DFT results

[DFT-r2SCAN] Rb2HfO3 [#63]: bulk modulus = 52 GPa
[DFT-r2SCAN] Ti3Fe3AlSb3 [Imm2], (100) surface, no spin: surface energy = 1.64 J/m²
[G0W0@r2SCAN (with r2SCAN's spin-orbit coupling added)] CdSeS [#198]: calculated least direct gap by G0W0 with spin-orbit coupling = 2.20 eV, calculated excess of the least direct gap over the band gap by G0W0 with spin-orbit coupling = 0.23 eV
[DFT-r2SCAN] Sc7Pd39BeAlSn8 [#44], (011)-oriented surface: surface energy = 1.41 J/m²
[DFT-r2SCAN] Sc17RuTaMo2O36 [P1]: volume = 11.2 Å³ per atom
[DFT-HSE06] zinc diazide [#5]: formation energy = 0.47 eV per atom; vs experiment: Zn(N3)2 (phase not stated): formation enthalpy = 0.322 eV/atom (298.15 K)
[DFT-r2SCAN] CoTeSe [#14]: formation energy = -0.24 eV per atom
[DFT-r2SCAN] Zr3TiO8 [#121], (001)-oriented surface: surface energy = 1.29 J/m²
[DFT-HSE06] SrCa2SnTe4 [#42]: calculated least direct gap = 1.44 eV, calculated band gap with spin-orbit coupling = 1.29 eV
[DFT-HSE06] NbVO2(AsO4)2 [#85]: calculated least direct gap = 3.60 eV, calculated band gap with spin-orbit coupling = 3.54 eV
[DFT-r2SCAN] AuSnO4 [#65]: bulk modulus = 202 GPa
[DFT-r2SCAN] Ta2NiRhB2 [#31], (112)-oriented surface, spin-unpolarized: surface energy = 2.92 J/m²
[DFT-r2SCAN] C15 YbNi2: density = 10.85 g/cm³, states at Fermi level = 1.92 per eV per atom
[DFT-r2SCAN] Ni5Pt3 [#71]: largest atomic moment = 0.93 μB, magnetisation = 0.62 T, size of the spin polarisation at Fermi level = 79 %, lead of parallel spins over the best other order = 43 meV per magnetic atom
[DFT-HSE06] NaY3GeS3 [I4132]: calculated band gap = 0.35 eV
[DFT-r2SCAN] RhIn [P4/mmm]: magnetic moment = 0.00 μB per atom
[DFT-HSE06] ZnGaPS [#25]: calculated band gap = 2.54 eV
[DFT-HSE06] CuTaO3 [#148]: calculated band gap = 2.98 eV; vs experiment: CuTaO3 (R-3c): band gap = 2.23 eV (powder, diffuse reflectance)
[DFT-r2SCAN] Zr2RhB6 [#55]: shear modulus = 183 GPa, Young's modulus = 442 GPa
[DFT-r2SCAN] LuIn3O6 [#148]: formation energy = -2.31 eV per atom
[DFT-r2SCAN] BiInO4 [P2/c]: density = 8.22 g/cm³, energy above competing phases = 28 meV/atom, cohesive energy = 3.97 eV/atom
[r2SCAN+U] NiHfTi12O28 [C2/m], (101) surface, on: anion: adsorption energy of H on an anion = -2.92 eV
[DFT-r2SCAN] SrGe2B2O8 [#62], (100)-oriented surface: surface energy = 0.60 J/m²
[DFT-r2SCAN] BaOs2B2 [#139]: formation energy = -0.26 eV per atom
[DFT-r2SCAN] MoNi12Zn3 [#123] (remark: the magnetic order is undecided): largest atomic moment = 0.51 μB, magnetisation = 0.00 T, size of the spin polarisation at Fermi level = 0.00 %, lead of parallel spins over the best other order = -1 meV per magnetic atom
[r2SCAN+U] Mg5Co2O8 [Immm]: shear modulus = 106 GPa, Young's modulus = 259 GPa
[DFT-r2SCAN] alpha-nickel sulphide [#194]: calculated band gap = 0.71 eV; vs experiment: band gap = 0.15 eV (hexagonal NiAs-type, low-temperature phase, single crystal, optical reflectivity)
[DFT-HSE06] spinel ZnSc2O4: formation energy = -3.08 eV per atom
[DFT-r2SCAN] KSr2Si2PN6 [#14]: calculated band gap = 3.63 eV
[DFT-r2SCAN] thallium(I) metaphosphate [#14], (10-1)-oriented surface: surface energy = 0.19 J/m²
[DFT-r2SCAN] ThTe4 [#125], temperature: 300, doping: 20: complexity factor with 10²⁰ electrons per cm³ at 300 K = 17.3, ratio of the best axis's peak power factor with electrons at 300 K to the worst axis's at that doping = 23.5, complexity factor with 10²⁰ holes per cm³ at 300 K = 1.0, ratio of the best axis's peak power factor with holes at 300 K to the worst axis's at that doping = 3.3
[DFT-r2SCAN] NaSr5Mn6O18 [#36], (110)-oriented surface: ionization energy = 5.41 eV